According to r2SCAN+D3(BJ), GeO8S2 (C2/m, no. 12) (remark: doubtful) has an a of 9.233 Å and a unit-cell edge length b of 6.786 Å.
According to DFT (PBEsol), intermetallic SrLaPt2Zn2 (P-3m1, no. 164) has an a of 4.400 Å, a unit-cell parameter c of 7.970 Å, a D_calc of 9.287 g/cc and a mean nearest-neighbour (NN) spacing of 2.759 Å.
According to DFT (r2SCAN), intermetallic CoNiCu4 (P4/mmm, no. 123) has an a of 2.477 Å, a unit-cell parameter c of 10.92 Å, a D_calc of 9.218 g/cc and a mean nearest-neighbour (NN) spacing of 2.477 Å.
According to HSE06+D3, the indium selenide InSe (C2/m, no. 12) has an a of 11.52 Å, a unit-cell edge length b of 4.075 Å, a unit-cell parameter c of 5.101 Å, a D_calc of 5.705 g/cc, a mean nearest-neighbour (NN) spacing of 2.664 Å and an angle between the a and c axes of the conventional cell of 109.6 degrees. As measured, InSe (rhombohedral, R3m) has a density of 5.53 g/cm³.
At the DFT (r2SCAN) level, the hafnium tantalum nickel silicide HfTaNi4Si4 (Cmmm, no. 65) (at 15 GPa) shows an a of 5.023 Å, a unit-cell edge length b of 9.648 Å, a unit-cell parameter c of 5.019 Å, a D_calc of 9.646 g/cc, a mean nearest-neighbour (NN) spacing of 2.306 Å and a distance from tantalum to the closest atom in its first coordination shell of 2.748 Å.
According to hybrid DFT (HSE06), half-Heusler AsIrTi (at 8 GPa) has an a of 5.803 Å, a D_calc of 10.71 g/cc, a mean nearest-neighbour (NN) spacing of 2.513 Å, a distance from iridium to the closest atom in its first coordination shell of 2.513 Å, a longest Ir–X distance (X = first-shell neighbor) of 2.513 Å and a ΔV/V0 of -3.709 %.
According to DFT (r2SCAN), As8Ga9N (P31m, no. 157) has an a of 6.780 Å, a unit-cell parameter c of 9.589 Å, a D_calc of 5.397 g/cc, a mean nearest-neighbour (NN) spacing of 2.305 Å, a distance from nitrogen to the closest atom in its first coordination shell of 2.052 Å and a longest N–X distance (X = first-shell neighbor) of 2.055 Å.
At the DFT (r2SCAN) level, GeSb2Se2Te2 (R-3m, no. 166) (+2% equibiaxial strain in (10-10)) shows an a of 4.126 Å, a unit-cell parameter c of 39.17 Å, a D_calc of 6.182 g/cc, a mean nearest-neighbour (NN) spacing of 2.900 Å, a distance from selenium to the closest atom in its first coordination shell of 2.805 Å and a longest Se–X distance (X = first-shell neighbor) of 3.173 Å.
According to DFT (r2SCAN), intermetallic Ag10InSn (C2/m, no. 12) (-3% equibiaxial strain in (001)) has an a of 8.240 Å, a unit-cell edge length b of 8.225 Å, a unit-cell parameter c of 6.676 Å, a D_calc of 10.13 g/cc, a mean nearest-neighbour (NN) spacing of 2.901 Å and a distance from tin to the closest atom in its first coordination shell of 2.911 Å.
At the DFT (r2SCAN) level, the gallium sulfide GaS (Pnnm, no. 58) (uniaxial strain ε = -1% along [100]) shows an a of 5.421 Å, a unit-cell edge length b of 9.178 Å, a unit-cell parameter c of 3.655 Å, a D_calc of 3.718 g/cc, a mean nearest-neighbour (NN) spacing of 2.319 Å and a distance from sulfur to the closest atom in its first coordination shell of 2.319 Å. Measurements on unstrained GaS (P63/mmc) find a density of 3.86 g/cm³ (298 K).
According to DFT (r2SCAN), the strontium palladium hydride SrPdH6 (R-3m, no. 166) (uniaxial strain ε = -1.5% along [0001]) has an a of 4.844 Å, a unit-cell parameter c of 12.14 Å, a D_calc of 4.040 g/cc, a mean nearest-neighbour (NN) spacing of 1.749 Å, a distance from hydrogen to the closest atom in its first coordination shell of 1.617 Å and a longest H–X distance (X = first-shell neighbor) of 1.617 Å.
At the HSE06+D3 level, N2O (Pnma) (at 2 GPa) shows an a of 5.778 Å, a unit-cell edge length b of 5.367 Å, a unit-cell parameter c of 5.220 Å, a D_calc of 1.806 g/cc, a mean nearest-neighbour (NN) spacing of 1.144 Å and a distance from oxygen to the closest atom in its first coordination shell of 1.186 Å. As measured, N2O (solid, Pa-3) at ambient pressure has a density of 1.605 g/cm³ (78 K).
At the DFT (r2SCAN) level, Cs2Pt3Te4 (Fmmm) shows an a of 7.035 Å, a unit-cell edge length b of 12.19 Å, a unit-cell parameter c of 14.57 Å, a D_calc of 7.234 g/cc and a mean nearest-neighbour (NN) spacing of 2.941 Å.
At the DFT (r2SCAN) level, the gallium sulfide Ga2S3 (Imm2, no. 44) shows an a of 3.674 Å, a unit-cell edge length b of 11.13 Å, a unit-cell parameter c of 5.348 Å, a D_calc of 3.579 g/cc and a mean nearest-neighbour (NN) spacing of 2.249 Å. When Ga2S3 (Cc) is measured, the density is 3.75 g/cm³.
According to DFT (r2SCAN), CN4Sn2 (Aea2, no. 41) (uniaxial strain ε = +2.4% along [001]) has an a of 6.237 Å, a unit-cell edge length b of 15.09 Å, a unit-cell parameter c of 5.775 Å, a D_calc of 3.733 g/cc, a mean nearest-neighbour (NN) spacing of 1.676 Å and a distance from nitrogen to the closest atom in its first coordination shell of 1.214 Å.
According to DFT (r2SCAN), Cu2GeSSe2 (Cmc21) (+2.4% biaxial strain in the (010) plane) has an a of 11.86 Å, a unit-cell edge length b of 6.544 Å, a unit-cell parameter c of 6.502 Å, a D_calc of 5.131 g/cc, a mean nearest-neighbour (NN) spacing of 2.319 Å and a distance from selenium to the closest atom in its first coordination shell of 2.370 Å.
At the DFT (r2SCAN) level, AsGaIn3P3 (Amm2, no. 38) shows an a of 4.134 Å, a unit-cell edge length b of 8.255 Å, a unit-cell parameter c of 11.71 Å, a D_calc of 4.835 g/cc and a mean nearest-neighbour (NN) spacing of 2.473 Å.
According to DFT (r2SCAN), ordered Mg0.75Hg0.25Se (P-43m, no. 215) (+2.4% equibiaxial strain in (111)) has an a of 6.058 Å, a D_calc of 4.408 g/cc, a mean nearest-neighbour (NN) spacing of 2.594 Å, a distance from selenium to the closest atom in its first coordination shell of 2.576 Å, a longest Se–X distance (X = first-shell neighbor) of 2.710 Å and a strain along the (111) plane normal of -1.919 %.
At the DFT (r2SCAN) level, intermetallic TiRhAg2 (I4/mmm, no. 139) (at 4.5 GPa) shows an a of 3.721 Å, a unit-cell parameter c of 8.803 Å, a D_calc of 9.988 g/cc and a mean nearest-neighbour (NN) spacing of 2.631 Å.
According to DFT (r2SCAN), Cu2S3SeSnZn (P1, no. 1) (uniaxial strain ε = -1% along [010]) has an a of 5.501 Å, a unit-cell edge length b of 5.430 Å, a unit-cell parameter c of 6.719 Å, a D_calc of 4.913 g/cc, a mean nearest-neighbour (NN) spacing of 2.333 Å and a distance from tin to the closest atom in its first coordination shell of 2.445 Å.
At the DFT (r2SCAN) level, the lithium zirconium ruthenium antimonide LiZrRuSb (F-43m, no. 216) shows an a of 6.420 Å, a D_calc of 8.056 g/cc and a mean nearest-neighbour (NN) spacing of 2.780 Å.
At the r2SCAN+D3(BJ) level, PtSSe (C2/m, no. 12) (+2.4% equibiaxial strain in (100)) shows an a of 11.26 Å, a unit-cell edge length b of 3.687 Å, a unit-cell parameter c of 6.395 Å, a D_calc of 7.771 g/cc, a mean nearest-neighbour (NN) spacing of 2.442 Å and a distance from selenium to the closest atom in its first coordination shell of 2.514 Å.
According to r2SCAN+rVV10, I2S2Sn3 (C2/m, no. 12) has an a of 13.33 Å, a unit-cell edge length b of 4.189 Å, a unit-cell parameter c of 8.398 Å, a D_calc of 4.840 g/cc, a mean nearest-neighbour (NN) spacing of 2.803 Å and an angle between the a and c axes of the conventional cell of 99.39 degrees.
At the DFT (PBEsol) level, HgSeTeZn (R3m, no. 160) shows an a of 4.285 Å, a unit-cell parameter c of 21.32 Å, a D_calc of 6.943 g/cc and a mean nearest-neighbour (NN) spacing of 2.590 Å.
At the DFT (r2SCAN) level, NiO6SeSr (P312, no. 149) (at 4 GPa) shows an a of 4.804 Å, a unit-cell parameter c of 5.347 Å, a D_calc of 4.992 g/cc, a mean nearest-neighbour (NN) spacing of 1.870 Å, a distance from nickel to the closest atom in its first coordination shell of 1.849 Å and a longest Ni–X distance (X = first-shell neighbor) of 1.849 Å.
At the DFT (r2SCAN) level, the magnesium zinc oxide Mg5Zn2O7 (I4/mmm, no. 139) (at 5 GPa) shows an a of 2.959 Å, a unit-cell parameter c of 29.26 Å, a D_calc of 4.721 g/cc, a mean nearest-neighbour (NN) spacing of 2.080 Å, a distance from zinc to the closest atom in its first coordination shell of 2.093 Å and a longest Zn–X distance (X = first-shell neighbor) of 2.116 Å.
At the DFT (r2SCAN) level, AsMg4P2Rb (P4/mmm, no. 123) shows an a of 4.386 Å, a unit-cell parameter c of 10.40 Å, a D_calc of 2.652 g/cc and a mean nearest-neighbour (NN) spacing of 2.717 Å.
At the hybrid DFT (HSE06) level, the yttrium scandium aluminum nitride YSc2AlN4 (R-3m, no. 166) (+1.6% equibiaxial strain in (10-10)) shows an a of 3.169 Å, a unit-cell parameter c of 31.49 Å, a D_calc of 4.701 g/cc, a mean nearest-neighbour (NN) spacing of 2.202 Å, a distance from aluminum to the closest atom in its first coordination shell of 2.105 Å and a longest Al–X distance (X = first-shell neighbor) of 2.200 Å.
According to DFT (r2SCAN), the copper cadmium tin telluride Cu2CdSnTe4 (I-42m, no. 121) has an a of 6.253 Å, a unit-cell parameter c of 12.37 Å, a D_calc of 5.962 g/cc, a mean nearest-neighbour (NN) spacing of 2.644 Å, a distance from copper to the closest atom in its first coordination shell of 2.585 Å and a longest Cu–X distance (X = first-shell neighbor) of 2.585 Å. In experiments on Cu2CdSnTe4 (I-42m), a = 6.196 Å (tetragonal) and the density is 6.127 g/cm³ (stannite, 300 K, X-ray).
At the hybrid DFT (HSE06) level, hexagonal CsVCl3 (P63/mmc) (remark: not the ground state) shows an a of 7.358 Å, a unit-cell parameter c of 6.261 Å, a D_calc of 3.283 g/cc and a mean nearest-neighbour (NN) spacing of 2.737 Å. Experiment gives it a = 7.228, c = 6.03 Å (CsNiCl3 type).
According to DFT (r2SCAN), Si-III has an a of 6.648 Å, a D_calc of 2.540 g/cc, a mean nearest-neighbour (NN) spacing of 2.319 Å and an average bond length from Si to its 4 closest atoms of 2.375 Å. Experimentally, it has a = 6.636 Å (powder) and a density of 2.559 g/cm³ (Si-III (gamma), cubic, metastable, after pressure release).
According to DFT (r2SCAN), intermetallic Hf2Ni (I4/mcm, no. 140) has an a of 6.375 Å, a unit-cell parameter c of 5.232 Å, a D_calc of 12.98 g/cc and a mean nearest-neighbour (NN) spacing of 2.683 Å. Measurements on it find a = 6.405, c = 5.252 Å.